When ordered Ge0.5Si0.5O2 [Cmmm] is calculated with DFT-PBE, the lowest optical phonon frequency at Γ (imaginary shown as negative) is 184.9 1/cm, the mean electronic dielectric constant ε_∞ is 3.941 and the zero-frequency electronic refractive index (directional average) is 1.985. We ran DFT-PBEsol on TiIrSi4 [R-3m] and found that its crystallographic density D_x is 6.282 g/cm^3, its average nearest-neighbor distance is 2.478 Å, its cell length a is 3.704 Å, its c is 23.52 Å and its ⟨d⟩ from the Ir site to its 8 NNs is 2.461 Å. When PbVCSn [P3m1] (lattice fixed to that of PbSiCSn) is calculated with r2SCAN+rVV10, the density of states within about 0.4 eV of the Fermi energy is 0.532 states/eV per atom. When ordered Al0.5In0.5 [P4/mmm] is calculated with DFT-PBE, the cell length a is 3.217 Å, the c is 4.294 Å, the crystallographic density D_x is 5.298 g/cm^3, the average nearest-neighbor distance is 3.128 Å, the shortest bond length from Al to its first coordination sphere is 3.128 Å and the distance from aluminum to the furthest atom in its first coordination sphere is 3.217 Å. We ran SevenNet-0 (machine-learned potential) on LiScN2O7 [C2] (remark: without LO-TO splitting) and found that its ω_max(Γ) is 1127 1/cm. When ZnS [P3m1] (under uniaxial strain of +1.6% in the [1-100] direction) is calculated with DFT-PBEsol, the calculated band gap is 2.0 eV. In experiments on unstrained ZnS (phase not stated), the band gap is 3.68 eV (300 K, direct). When YGa3N4 [Pm] is calculated with GFN1-xTB (tight binding) (remark: doubtful: it relaxed to a cell whose proportions differ from the given one's by over 8%), the volume per atom is 12 Å³ per atom. When Hf3C2N [C2/m] (+2.25% biaxial strain in the (010) plane, other dimensions held) is calculated with PET-OMAD-S (machine-learned potential), the strain energy E_s is 21.17 meV atom⁻¹ and the mean in-plane stress (negative in compression) is 12.10 GPa. When RbLaHf2O6 [P4/mmm] is calculated with MACE-MPA-0 (machine-learned potential) (remark: without LO-TO splitting), the ω_max(Γ) is 769 1/cm. When CsCl-type SiRu [Pm-3m] (-1.6% equibiaxial strain in (001)) is calculated with AM05+SOC, the volume per atom is 12 Å³ per atom. When Sc6InN7 [Immm] is calculated with PET-MAD-S 1.6 (machine-learned potential), the bulk modulus is 195 GPa. When HfTa2Nb2N5 [R3m] is calculated with DFT-PBEsol (remark: doubtful), the density of states within about 0.2 eV of the Fermi energy is 0.447 states/eV per atom. We ran DFT (LDA) on ZrHfSiO6 [P2] (under uniaxial strain of +1.5% in the [010] direction) and found that its electron effective mass is 0.59 mₑ. When TaWCN [P3m1] is calculated with optB88-vdW, the calculated band gap is 0.0 eV. When MnO2 [P42nm] (-1.5% biaxial strain in the (001) plane) is calculated with DFT-r2SCAN, the ε_⊥ (normal to the (001) plane) is 1.119 %. When ordered Ga0.75Al0.25P0.5As0.5 [P3m1] is calculated with optB88-vdW (remark: doubtful: it includes the strain energy of another functional's geometry), the E_f is -0.4 eV/atom. When CuAl2-type Ta2Ni is calculated with SevenNet-0 (machine-learned potential), the E_f is -0.3 eV/atom. We ran TPSS on wurtzite CuCl (+1% equibiaxial strain in (0001)) and found that its calculated minimum direct band gap is 0.726 eV. In experiments on unstrained CuCl (F-43m), the band gap is 3.4 eV. We ran DFT-PBEsol on NaLaTi2O6 [I-42m] (pressure: 2 GPa) and found that its cell length a is 5.384 Å, its c is 7.775 Å, its crystallographic density D_x is 5.212 g/cm^3, its average nearest-neighbor distance is 2.047 Å, its shortest bond length from O to its first coordination sphere is 1.940 Å and its distance from oxygen to the furthest atom in its first coordination sphere is 1.944 Å. We ran DFT-PBEsol on GeFe2O4 [Fd-3m] (-1.2% biaxial strain in the (110) plane) and found that its total magnetic moment per atom is 1.1 μB/atom. We ran DFT-PBEsol on TaNbCN [P4/mmm] (remark: doubtful: it includes the strain energy of another functional's geometry) and found that its E_f is -0.9 eV/atom. When BeAu2SiC2 [P-6m2] is calculated with rev-vdW-DF2, the density of states within about 0.2 eV of the Fermi energy is 0.368 states/eV per atom. When ScGa2AlO6 [R3] (under uniaxial strain of -1% in the [11-20] direction) is calculated with MACE-MPA-0 (machine-learned potential), the strain energy E_s is 0.783 meV atom⁻¹ and the longitudinal stress in uniaxial tension (+) or compression (−) is -2.470 GPa. When In2GaSb3 [Imm2] is calculated with PET-OMat-S (machine-learned potential) (remark: without LO-TO splitting), the ω_max(Γ) is 191 1/cm.